## TaKO₃ (space group Pm3̄m, no. 221)
PBE0 results
theoretical Eg^dir: 4.97 eV
experiment: smallest direct gap 4.15 eV (295 K, spectroscopic ellipsometry)

## 3C-SiC (space group F-43m)
hybrid DFT (HSE06) results
theoretical Eg^dir: 5.73 eV
experiment: smallest direct gap 6.0 eV (3C, 298 K)

## Tl2SnS3 (space group C2/m)
LAK results
theoretical Eg^dir: 1.54 eV
experiment: band gap 1.44 eV (monoclinic)

## YCd₄O₁₀B₃ (space group Cm, no. 8), structure relaxed at the r²SCAN level
mTASK results
theoretical Eg^dir: 4.17 eV

## rocksalt CaTe (space group Fm3̄m, no. 225), r2SCAN+rVV10 optimized structure
evGW0 results
theoretical Eg^dir: 4.65 eV

## In₃CuK₂Se₆ (space group C2/c, no. 15)
r²SCAN+rVV10 results
theoretical Eg^dir: 1.11 eV

## NbF₅ (space group C2/m, no. 12)
B3LYP results
remark: it relaxed far from the starting structure
theoretical Eg^dir: 7.34 eV

## rocksalt CsH
PBE0 results
theoretical Eg^dir: 3.97 eV
experiment: band gap 4.4 eV (at zero pressure)